* tausonite (SrTiO3): DD-r²SCANH with spin-orbit coupling calculated energy band gap 3.73 eV; vs measured: band gap 3.2 eV (cubic perovskite)
* W3Cr3B2C (space group P-62m): DFT (PBE) enthalpy of formation -0.25 eV atom⁻¹
* VPtAl (space group F-43m): hybrid DFT (HSE06) calculated energy band gap 0.83 eV
* KLuO2 (space group R-3m): DFT (PBE) magnetic moment per atom 0.00 μB/atom
* Sr3Fe2RuO9 (space group P4/mmm): DFT (r2SCAN) magnetic moment per atom 0.72 μB/atom
* La2AgRuO6 (space group P21/c): DFT (r2SCAN) site magnetic moment (max.) 1.54 μ_B, magnetisation μ_0M 0.00 T, lowest energy among non-FM spin configurations, referenced to FM -7 meV per magnetic atom
* fluorite-type MnF2: HSE06+D3 site magnetic moment (max.) 4.40 μ_B, magnetisation μ_0M 0.00 T, lowest energy among non-FM spin configurations, referenced to FM -10 meV per magnetic atom; vs measured: MnF2 (rutile, P42/mnm): ordered moment 5 μB (for Mn)
* ZnBe2N2 (space group Amm2): hybrid DFT (HSE06) calculated min. direct gap 3.36 eV, ρ 4.03 g cm⁻³
* K4NaAs2 (space group R-3m): hybrid DFT (HSE06) calculated energy band gap 0.24 eV
* CaMnBr4 (space group Fdd2): r²SCAN+U+rVV10 ρ 3.94 g cm⁻³, E_hull (compound itself excluded from the hull) 37 meV atom⁻¹
* Na4IrO4 (space group Pmmm): DFT (r2SCAN) site magnetic moment (max.) 1.02 μ_B, magnetisation μ_0M 0.00 T, lowest energy among non-FM spin configurations, referenced to FM -45.6 meV per magnetic atom
* Ba20Er9NbO36 (space group P-3): DFT (r2SCAN) average volume per atom 17.9 Å3/atom
* LiTbO2 (space group C2/m): DFT (r2SCAN) (remark: 4f moments left out) magnetic moment per atom 0.00 μB/atom
* hexagonal K3Bi (space group P63/mmc): a fit to the RPA's screening (on r²SCAN's bands) inverse screening radius 0.96 Å⁻¹
* CaGaAlSe4 (space group I-4): hybrid DFT (HSE06) calculated min. direct gap 3.72 eV, ρ 3.96 g cm⁻³
* RuRh7Ga8 (space group Pm-3m): DFT (r2SCAN) magnetic moment per atom 0.00 μB/atom
* K2Hg7 (space group P-3m1): DFT (r2SCAN) ρ 9.30 g cm⁻³, E_hull (compound itself excluded from the hull) -13 meV atom⁻¹, cohesive energy (E_coh) 0.80 eV atom⁻¹, DOS(E_F) 0.32 per eV per atom
* LiY2SbO6 (space group P21/c): DFT (PBE) average volume per atom 12.3 Å3/atom
* AgSrScTe3 (space group Cmcm): r²SCAN+rVV10 ρ 5.99 g cm⁻³, cohesive energy (E_coh) 4.09 eV atom⁻¹
* NaFeO2 (space group Cmc21): r²SCAN+U site magnetic moment (max.) 3.67 μ_B, magnetisation μ_0M 0.00 T, lowest energy among non-FM spin configurations, referenced to FM -266.3 meV per magnetic atom; vs measured: NaFeO2 (R-3m): saturation moment per atom 1.25 μB (in a saturating field, pulsed-field magnetization to 25 T); NaFeO2 (β, Pna21): ordered moment 4.2 μB (for Fe, 290 K)
* BeCO3 (space group P21/c): r²SCAN+rVV10 enthalpy of formation -1.99 eV atom⁻¹; vs measured: BeCO3 (phase not stated): formation enthalpy -245 kcal/mol (298.15 K)
* Hg4ReO4 (space group Fddd): DFT (r2SCAN) magnetic moment per atom 0.00 μB/atom
* Li4Pb2O3Cl2 (space group C2/m): hybrid DFT (HSE06) average volume per atom 17.6 Å3/atom
* KCoO2 (space group I-42d): r²SCAN+U+rVV10 average volume per atom 14.5 Å3/atom; vs measured: KCoO2 (P4/nmm): volume 14.36 Å³/atom (diffraction)